Simulation summary

TiPd2Zn (P4/mmm), (110) surface, 9.1 Å film / PBE / electron work function: 3.96 eV
BiReO₄ (Cmcm), neutral vacant O site (site 1 of 3), 24-atom cell / LDA (remark: doubtful) / DOS near E_F (about ±0.4 eV): 0.269 states/eV per atom
B20 manganese monosilicide, (0 0 1) surface plane, 9.0 Å film / LDA / electron work function: 4.56 eV
Ga3P2Sb (Imm2), (010) surface, 12.2 Å film / r2SCAN+rVV10 / calculated bandgap: 0.68 eV [lab value: Ga3P2Sb (alloy, F-43m): band gap = 1.65 eV (film)]
ordered Sn₀.₂₅Si₀.₇₅ (Cm) / HSE06 / calculated bandgap: 0.69 eV
Bi₃SbTe₆ (Cm), sheet, 1 layer / r2SCAN+D4 / reciprocal of the direction-averaged inverse hole effective mass: 0.524 m_0
Pt₄CuLa (Cmmm) / PBEsol / E_f: -0.68 eV/atom
Mo2AsP (Pmn21), (100) surface, 6.5 Å film / WC / DOS near E_F (about ±0.2 eV): 0.765 states/eV per atom
CoFeVGe (F-43m), Ta atom occupying a vanadium lattice site, 1 in 8 / WC / DOS near E_F (about ±0.4 eV): 0.686 states/eV per atom / net spin magnetic moment per cell: 15.69 μB / largest local magnetic moment (spin contribution): 1.035 μB
SnGeSi4 (Imm2), (010) surface, 4.0 Å film, hydrogen-capped / LDA (remark: doubtful: it includes the strain energy of another functional's geometry) / surface energy γ relative to the bulk crystal and gas-phase H₂: 0.039 J m-2
moganite (silicon dioxide) (C2/c), (0 0 1) surface plane, 3.4 Å film / r2SCAN / E_vac − E_VBM: 8.77 eV [lab value: SiO2 (amorphous): ionisation energy = 9.4 eV]
Cs2BaHfS4 (P-3m1), Sc substituting for Ba, 1 in 4 / PBE / lattice constant a: 4.052 Å / unit-cell parameter c: 16.80 Å / average nearest-neighbor distance at the 6-coordinate dopant site: 2.664 Å / relative change in mean atomic volume: -3.990 %